We ran r2SCAN meta-GGA on Hf₅Ga₂C₃ [No. 166] (+1.6% biaxial strain in the (10-10) plane, other dimensions held) and found that its DOS within ~0.2 eV of E_F is 0.245 states/eV per atom, its strain energy is 9.329 meV per atom and its average in-plane stress (tensile positive) is 5.891 GPa. When Fe₂Co₄AlSi [No. 129] is calculated with SevenNet-l3i5 (machine-learned potential), the volume per atom is 11.4 A^3/atom. We ran HSE06 hybrid DFT on Mn2Ir4InAl [P4/mmm] (remark: doubtful: it includes the strain energy of another functional's geometry) and found that its formation energy is -0.55 eV atom⁻¹. We ran r2SCAN meta-GGA on PbHg₃Se₃Te [No. 25] and found that its volume per atom is 33.5 A^3/atom. We ran HSE06 hybrid DFT on Sr₂Au₄AgSn₃ [No. 115] (+1% biaxial strain in the (001) plane) and found that its volume per atom is 24.9 A^3/atom. We ran GFN1-xTB (tight binding) on ordered AlP₀.₂As₀.₈ [No. 166] (+2.4% uniaxial strain along [0001]) and found that its volume per atom is 16.7 A^3/atom. We ran DFT (PBEsol) on Cd₃Be₂Se₄Te [No. 160] and found that its G_Hill is 18.42 GPa, its E_Hill is 49.59 GPa, its C11 is 71.87 GPa, its C12 is 37.40 GPa, its C13 is 40.20 GPa and its C33 is 117.9 GPa. When HfPdCdAl [No. 216] is calculated with DFT (PBEsol), the DOS within ~0.2 eV of E_F is 0.360 states/eV per atom, the ⟨v_F⟩ is 6.511 10⁵ m/s, the G_Hill is 22.00 GPa, the E_Hill is 62.61 GPa, the C11 is 143.5 GPa and the C12 is 132.1 GPa. We ran HSE06+D3 on C₁₄H₁₈Au₂Cl₄N₂ [No. 12] (+0.75% biaxial strain in the (001) plane) and found that its volume per atom is 11.6 A^3/atom. Measurements on unstrained C14H18Au2Cl4N2 (C2/m) find a volume of 11.88 Å³/atom (298 K, diffraction). We ran r2SCAN+rVV10 on Sr₃Sc₂O₆ [No. 139] (+4.5% shear strain between [100] and [001]) and found that its hole eff. mass (directional harmonic avg.) is 1.295 m_0. We ran PBEsol+D3(BJ) on CdSnBi₂ [No. 225] (at 6 GPa) and found that its DOS within ~0.2 eV of E_F is 0.552 states/eV per atom and its ⟨v_F⟩ is 9.111 10⁵ m/s. We ran r2SCAN meta-GGA on ZrW2NbC4 [C2/m] and found that its calculated bandgap energy is 0.00 eV. We ran r2SCAN meta-GGA on FeAu [No. 166] (spins alternating (0001) planes) and found that its DOS within ~0.4 eV of E_F is 0.847 states/eV per atom, its highest spin moment of any atom is 3.190 μ_B and its total energy with respect to the ferromagnetically initialised solution is 19.10 meV per Fe atom. In the lab, FeAu (P4/mmm) shows an ordered moment of 2.5 μB (film, for Fe). When Ag₂Te₂S [No. 12] (+3% uniaxial strain along [010]) is calculated with r2SCAN meta-GGA, the volume per atom is 27.5 A^3/atom. We ran MS-PBEl on Ni₅Si [No. 59] (no spin) and found that its DOS within ~0.4 eV of E_F is 1.135 states/eV per atom. When Sn₂Te [No. 194] is calculated with PET-OMat-S (machine-learned potential), the C44 is 26.83 GPa and the ν (Hill average) is 0.369. We ran r2SCAN meta-GGA on Mg5Pd3 [Cmmm] and found that its calculated bandgap energy is 0.00 eV. We ran HSE06 hybrid DFT on Rh₂Ga₂Sn [No. 164] and found that its C44 is 30.26 GPa, its ν (Hill average) is 0.357, its isotropic aggregate V_P is 4.833 km/s, its aggregate shear-wave velocity V_S is 2.282 km/s and its Θ_D (elastic) is 298.4 K. We ran r2SCAN-L on AuCu [No. 221] and found that its DOS within ~0.2 eV of E_F is 0.308 states/eV per atom and its ⟨v_F⟩ is 10.68 10⁵ m/s. We ran SevenNet-0 (machine-learned potential) on Co₃PtCu [No. 160] and found that its formation energy is 0.10 eV atom⁻¹. When ordered Cu₂HgSn₀.₅Ge₀.₅O₄ [No. 38] is calculated with DFT (PBEsol), the formation energy is -0.76 eV atom⁻¹. When CaAl2As2 [P63/mmc] is calculated with r2SCAN meta-GGA, the volume per atom is 23.3 A^3/atom. We ran HSE12s on TiW₂Al₅ [No. 123] and found that its DOS within ~0.2 eV of E_F is 0.339 states/eV per atom. We ran PET-OMat-S (machine-learned potential) on NaCaTlGe [No. 216] and found that its lowest optical phonon frequency at Γ (imaginary shown as negative) is 33.70 cm^-1.